| crystal | space group | case | functional | remark | result | experiment |
|---|---|---|---|---|---|---|
| MnFe2Al | #216 | neutral vacant Fe site (next to 4 Al and 4 Fe), 32 atoms/cell | rMS-RPBEl | doubtful | density of electronic states g(E) within roughly 0.4 eV on either side of the Fermi level 0.593 states/eV per atom; spin polarization ratio near the Fermi energy -0.52 %; M_tot per cell 10.24 μ_B; highest spin moment of any atom 3.468 μ_B | - |
| IrGaGe2(110) surface | #63 | 7.1 Å slab | BLYP | - | E_vac − EF 3.92 eV | - |
| Hf3S2Se2Te2 | C2 | sheet, 2 layers | rev-vdW-DF2 | - | EA 5.17 eV | - |
| Mo2Se3Te | #6 | - | r2SCAN+rVV10 | - | ΔHf -0.57 eV atom⁻¹ | - |
| V4Mo | - | (0001)-oriented film, thickness ≈ 9 Å, indexed as {111} in the underlying cubic cell, Ti substituted for the outermost V | r2SCAN+SOC | - | density of electronic states g(E) within roughly 0.2 eV on either side of the Fermi level 0.907 states/eV per atom; highest spin moment of any atom 0.945 μ_B; maximum magnitude of the site-projected orbital moment 0.022 μ_B | - |
| Ca3MnGa3Ge2 | - | (10-10)-oriented film, thickness ≈ 12 Å, indices referred to the ordered cell, Mg substituted for the outermost Ca | hybrid DFT (HSE06) | - | net magnetization 0.41 μB/atom | - |
| V8Mo(101) surface | #139 | 5.6 Å slab | DFT-PBEsol | - | E_vac − EF 3.93 eV | - |
| FeGa | #166 | Li-for-Fe substitution (site 1 of 3), substitution level 1/13 | DFT-PBEsol | - | cell length a 12.25 angstrom; lattice constant c 7.561 angstrom; average distance from the dopant site to its 12 nearest neighbors 2.482 angstrom; change in cell volume per atom 0.012 % | - |
| AgAsO3 | R-3 | (10-11) surface, 12.4 Å film | DFT-PBEsol | - | surface energy 0.51 J/m2 | - |
| RhCo(110) surface | #141 | 9.0 Å slab | EV93 | - | computed bandgap energy 0.00 eV | - |
| Ba3SrPd2Au | R3m | - | PET-OMAD-S (machine-learned potential) | - | incompressibility 31 GPa | - |
| Cd2Au2InSn | P-4m2 | - | hybrid DFT (HSE06) | - | density of electronic states g(E) within roughly 0.4 eV on either side of the Fermi level 0.295 states/eV per atom | - |
| Ge4Si(101) surface | #141 | H-capped slab of thickness 11.8 Å | HISS | - | computed bandgap energy 1.81 eV | bulk Ge0.8Si0.2 (diamond, random alloy, Fd-3m): band gap 0.85 eV (300 K) |
| CeRuAsO(100) surface | #129 | 8.1 Å slab | r2SCAN+SOC | doubtful | E_vac − EF 3.78 eV | - |
| Al6C3N2 | R-3m | H substituting for N, 1 in 8 | DFT (r2SCAN) | - | cell length a 3.271 angstrom; lattice constant c 40.09 angstrom; change in cell volume per atom 0.444 % | - |
| A15 Nb3In | - | Sc-for-Nb substitution, substitution level 1/24 | PET-OMat-S (machine-learned potential) | - | energy of substitution -0.23 eV | - |
| Ba4Rh2Ag | #122 | Pt-for-Ag substitution, substitution level 1/4 | DFT (r2SCAN) | - | density of electronic states g(E) within roughly 0.4 eV on either side of the Fermi level 0.445 states/eV per atom | - |
| Ga4PAsSb2 | #25 | neutral As-on-Ga antisite defect (next to 2 P and 2 Sb), 32 atoms/cell | M05 | - | computed largest energy gap near the Fermi level 1.423 eV; computed occupied-unoccupied gap 1.423 eV | - |
| Ca2V2O7 | #12 | - | DFT-PBEsol | - | minimum optical phonon frequency ω_min at the Γ point (imaginary modes negative) 117.7 cm⁻¹ | - |
| GdAu2In(110) surface | #225 | 4.9 Å slab | DFT-PBEsol | - | surface energy 1.02 J/m2 | - |
| Fe2Pt(001) surface | #141 | 5.6 Å slab | DFT (r2SCAN) | - | density of electronic states g(E) within roughly 0.2 eV on either side of the Fermi level 0.741 states/eV per atom; spin polarization ratio near the Fermi energy -63.42 %; highest spin moment of any atom 3.421 μ_B | - |
| Ta4CoSi | I422 | (100) surface, 12.2 Å film | HISS+SOC | - | E_vac − EF 3.39 eV | - |
| In8P3AsSb4 | #6 | neutral vacant In site (site 3 of 8), supercell size: 32 atoms, reference: pure elements | OFR2 | doubtful: it includes the strain energy of another functional's geometry | E_f 3.03 eV | - |
| HfTa2Se6 | #12 | ultrathin sheet, layer number N = 1 | DFT (r2SCAN) | - | density of electronic states g(E) within roughly 0.2 eV on either side of the Fermi level 0.503 states/eV per atom | - |
| Sr2ZnGa2(010) surface | #12 | 7.1 Å slab | DFT-PBEsol | - | ⟨dNN⟩ 2.814 angstrom; z_max − z_min of the slab's atomic positions 4.960 angstrom; minimum distance between any two atoms 2.423 angstrom | - |
| ZrPd7As2(100) surface | #139 | 6.1 Å slab | DFT (r2SCAN) | - | E_vac − EF 4.46 eV | - |
| Hf5Mn4Ga(110) surface | #123 | 4.5 Å slab | HISS | doubtful: it includes the strain energy of another functional's geometry | surface energy 1.26 J/m2 | - |
| Mg2SeI2 | #166 | ultrathin sheet, 2 layers thick | rev-vdW-DF2 | - | average electron effective mass 0.32 m_0 | - |
| PtAuAl2 | P21/c | - | hybrid DFT (HSE06) | - | cell volume per atom 16.3 Å³ per atom | - |
| Ir2Si | #62 | Al-for-Si substitution, substitution level 1/8 | hybrid DFT (HSE06) | - | density of electronic states g(E) within roughly 0.4 eV on either side of the Fermi level 0.282 states/eV per atom | - |
| Y5PdAl4 | #123 | - | DFT-PBEsol | - | incompressibility 72 GPa | - |
| Ru2NiCu | #123 | Mn-for-Cu substitution, substitution level 1/9 | WC | doubtful | M_tot per cell 0.338 μ_B | - |